Calculated properties

We ran DFT (r2SCAN) on Hf$_4$RuAl (I422) and found that its cell volume per atom is 20 Å³ per atom.

When K$_2$PtS$_2$ (Immm) is calculated with OFR2, the cell volume per atom is 24 Å³ per atom. In the lab, it shows a volume of 23.82 Å³/atom (diffraction).